PBEsol+D3 run on Sb₂Se₃ [Pnma], two-dimensional (2D) nanosheet, thickness of 4 layers finished: ionization potential = 4.9 eV [measured: Sb2Se3 (orthorhombic, Pbnm setting, Pnma): ionisation energy 5.13 eV ((100) face, XPS valence band edge and secondary electron cut-off)]